Calculated properties

Formula	Symmetry	Case	Method	Remark	Highest Γ-point phonon frequency [1/cm]	experimental value
CrSi2	P6422	-2.25% biaxial strain in the (0001) plane, other dimensions held	LDA	without LO-TO splitting	519	unstrained CrSi2 (P6422): highest zone-centre phonon = 456 cm⁻¹ (single crystal, 295 K, circularly polarised Raman)